Computed values

* SnMoSe$_{4}$ [P$\bar{6}$m2], at 6 GPa: rev-vdW-DF2 lattice parameter along the a axis 3.460 angstrom, c-axis length 11.94 angstrom, mass per unit volume 7.118 g/cm³, average nearest-neighbor distance ⟨d$_{NN}$⟩ 2.625 angstrom
* TaNb2CN2 [C2]: DFT-LDA lattice parameter along the a axis 6.391 angstrom, cell parameter along the b axis 5.104 angstrom, c-axis length 4.095 angstrom, mass per unit volume 10.54 g/cm³, average nearest-neighbor distance ⟨d$_{NN}$⟩ 2.211 angstrom, lattice angle β of the conventional cell 106.4 degrees
* BiSb$_{3}$Se$_{2}$Te$_{4}$, atomically thin sheet: DFT (PBE) lattice parameter along the a axis 4.255 angstrom, cell parameter along the b axis 7.382 angstrom, average nearest-neighbor distance ⟨d$_{NN}$⟩ 3.002 angstrom, height difference Δz between the highest and lowest atoms 7.169 angstrom, min. Se–1NN distance 3.024 angstrom, maximum first-shell bond length around selenium 3.114 angstrom
* TiHfCN [R3m], +3.6% [1$\bar{1}$00] uniaxial strain: DFT (PBE) lattice parameter along the a axis 3.237 angstrom, c-axis length 15.29 angstrom, mass per unit volume 9.258 g/cm³, average nearest-neighbor distance ⟨d$_{NN}$⟩ 2.208 angstrom, min. Ti–1NN distance 2.183 angstrom, maximum first-shell bond length around titanium 2.294 angstrom
* BiSbS$_{3}$, atomically thin sheet: DFT (PBEsol) lattice parameter along the a axis 3.924 angstrom, average nearest-neighbor distance ⟨d$_{NN}$⟩ 2.724 angstrom, height difference Δz between the highest and lowest atoms 6.535 angstrom
* ordered Ta$_{0.5}$Nb$_{0.5}$P [Pmm2], (010) in-plane biaxial strain of -1.5%: DFT (r2SCAN) lattice parameter along the a axis 3.280 angstrom, cell parameter along the b axis 3.372 angstrom, c-axis length 11.25 angstrom, mass per unit volume 8.960 g/cm³, average nearest-neighbor distance ⟨d$_{NN}$⟩ 2.514 angstrom, min. Nb–1NN distance 2.510 angstrom
* FeCo$_{2}$Ni [C2/m]: DFT (PBEsol) lattice parameter along the a axis 4.803 angstrom, cell parameter along the b axis 7.997 angstrom, c-axis length 2.395 angstrom, mass per unit volume 9.022 g/cm³, average nearest-neighbor distance ⟨d$_{NN}$⟩ 2.395 angstrom, lattice angle β of the conventional cell 111.6 degrees
* CdHg2Zn2S5 [Imm2], +0.75% biaxial strain in the (010) plane: DFT (r2SCAN) lattice parameter along the a axis 4.032 angstrom, cell parameter along the b axis 20.22 angstrom, c-axis length 5.716 angstrom, mass per unit volume 5.735 g/cm³, average nearest-neighbor distance ⟨d$_{NN}$⟩ 2.420 angstrom, min. Hg–1NN distance 2.560 angstrom
* MoSeTe, atomically thin sheet: DFT (r2SCAN) lattice parameter along the a axis 3.439 angstrom, cell parameter along the b axis 5.945 angstrom, average nearest-neighbor distance ⟨d$_{NN}$⟩ 2.596 angstrom, height difference Δz between the highest and lowest atoms 3.630 angstrom, min. Se–1NN distance 2.532 angstrom, maximum first-shell bond length around selenium 2.548 angstrom
* Nd3CoGe2 [Pnma]: DFT (PBE) lattice parameter along the a axis 11.95 angstrom, cell parameter along the b axis 4.242 angstrom, c-axis length 11.56 angstrom [measured: a = 11.856, b = 4.27, c = 11.36 Å (polycrystal, 300 K, powder X-ray diffraction, on the paper's own axes)]
* AgCuGa$_{2}$Se$_{4}$ [I$\bar{4}$], (001) in-plane biaxial strain of +1%: DFT (PBE) lattice parameter along the a axis 5.900 angstrom, c-axis length 11.21 angstrom, mass per unit volume 5.337 g/cm³, average nearest-neighbor distance ⟨d$_{NN}$⟩ 2.490 angstrom, min. Se–1NN distance 2.465 angstrom, maximum first-shell bond length around selenium 2.643 angstrom
* WVO$_{4}$ [P2$_{1}$/c], FM ordering: DFT (PBE) lattice parameter along the a axis 5.570 angstrom, cell parameter along the b axis 4.731 angstrom, c-axis length 5.609 angstrom, mass per unit volume 7.503 g/cm³, average nearest-neighbor distance ⟨d$_{NN}$⟩ 1.969 angstrom, lattice angle β of the conventional cell 116.5 degrees
* GeSe2 [I-42d], +4.5% uniaxial strain along [001]: DFT (PBE) lattice parameter along the a axis 5.892 angstrom, c-axis length 10.09 angstrom, mass per unit volume 4.374 g/cm³, average nearest-neighbor distance ⟨d$_{NN}$⟩ 2.406 angstrom, min. Se–1NN distance 2.406 angstrom, maximum first-shell bond length around selenium 2.406 angstrom [measured: unstrained GeSe2 (I-42d): a = 5.731, c = 9.691 Å (powder X-ray diffraction); unstrained GeSe2 (amorphous): density 4.16 g/cm³ (293 K)]
* Bi2Te3-type In2Te3 [R-3m], +1.2% biaxial strain in the (0001) plane: PBE+D3(BJ) lattice parameter along the a axis 4.337 angstrom, c-axis length 27.90 angstrom, mass per unit volume 6.712 g/cm³, average nearest-neighbor distance ⟨d$_{NN}$⟩ 2.964 angstrom, min. Te–1NN distance 2.920 angstrom, maximum first-shell bond length around tellurium 3.144 angstrom [measured: In2Te3 (tetradymite type, R-3m): a = 4.27, c = 29.65 Å (high-pressure phase); unstrained In2Te3 (F-43m): density 5.75 g/cm³]
* Ge$_{2}$Bi$_{2}$Te$_{5}$ [R3m]: rev-vdW-DF2 lattice parameter along the a axis 4.284 angstrom, c-axis length 54.07 angstrom, mass per unit volume 6.963 g/cm³, average nearest-neighbor distance ⟨d$_{NN}$⟩ 2.982 angstrom, min. Ge–1NN distance 2.838 angstrom, maximum first-shell bond length around germanium 2.847 angstrom [measured: Ge2Bi2Te5 (trigonal, P-3m1): density 7.244 g/cm³ (calculated from lattice parameters)]
* Pb$_{2}$ZrTiO$_{6}$ [P4/mmm]: DFT (r2SCAN) lattice parameter along the a axis 4.072 angstrom, c-axis length 8.062 angstrom, mass per unit volume 8.066 g/cm³, average nearest-neighbor distance ⟨d$_{NN}$⟩ 2.149 angstrom
* Co$_{6}$CuSn$_{4}$ [R$\bar{3}$m]: DFT (PBE) lattice parameter along the a axis 5.321 angstrom, c-axis length 20.11 angstrom
* SrZrV$_{2}$O$_{8}$ [C2/m]: PBE+U lattice parameter along the a axis 9.002 angstrom, cell parameter along the b axis 5.827 angstrom, c-axis length 7.424 angstrom, lattice angle β of the conventional cell 90.10 degrees
* fluorite-type Al$_{2}$Cu: DFT (PBEsol) lattice parameter along the a axis 5.738 angstrom, mass per unit volume 4.131 g/cm³, average nearest-neighbor distance ⟨d$_{NN}$⟩ 2.485 angstrom [measured: Al2Cu (I4/mcm): density 4.35 g/cm³]
* t-Se, -0.8% [11$\bar{2}$0] uniaxial strain: PBE+D3(BJ) lattice parameter along the a axis 4.040 angstrom, c-axis length 5.153 angstrom, mass per unit volume 5.430 g/cm³, average nearest-neighbor distance ⟨d$_{NN}$⟩ 2.448 angstrom, min. Se–1NN distance 2.448 angstrom, maximum first-shell bond length around selenium 2.449 angstrom [measured: unstrained Se (hexagonal (metallic), P3121): density 4.79 g/cm³; unstrained Se (hexagonal A8, P3121): a = 4.366, c = 4.954 Å]
* HfPtSi [Pnma]: DFT (PBEsol) lattice parameter along the a axis 6.539 angstrom, cell parameter along the b axis 3.872 angstrom, c-axis length 7.511 angstrom, mass per unit volume 14.03 g/cm³, average nearest-neighbor distance ⟨d$_{NN}$⟩ 2.553 angstrom, min. Si–1NN distance 2.467 angstrom [measured: a = 6.55, b = 3.881, c = 7.505 Å (quoted from experiment, on the paper's own axes)]
* ordered Ge$_{0.75}$Si$_{0.25}$ [R3m]: DFT (PBE) lattice parameter along the a axis 4.022 angstrom, c-axis length 19.70 angstrom, mass per unit volume 4.441 g/cm³, average nearest-neighbor distance ⟨d$_{NN}$⟩ 2.446 angstrom, min. Ge–1NN distance 2.430 angstrom, maximum first-shell bond length around germanium 2.496 angstrom
* Y$_{3}$In$_{5}$N$_{8}$ [Cmm2], (001) in-plane biaxial strain of -1.2%: DFT-LDA lattice parameter along the a axis 6.566 angstrom, cell parameter along the b axis 9.345 angstrom, c-axis length 6.598 angstrom, mass per unit volume 7.816 g/cm³, average nearest-neighbor distance ⟨d$_{NN}$⟩ 2.300 angstrom, min. N–1NN distance 2.248 angstrom
* SnGeSeTe [Pmn2$_{1}$]: rev-vdW-DF2 lattice parameter along the a axis 4.154 angstrom, cell parameter along the b axis 11.42 angstrom, c-axis length 4.713 angstrom, mass per unit volume 5.909 g/cm³, average nearest-neighbor distance ⟨d$_{NN}$⟩ 2.774 angstrom, min. Sn–1NN distance 2.964 angstrom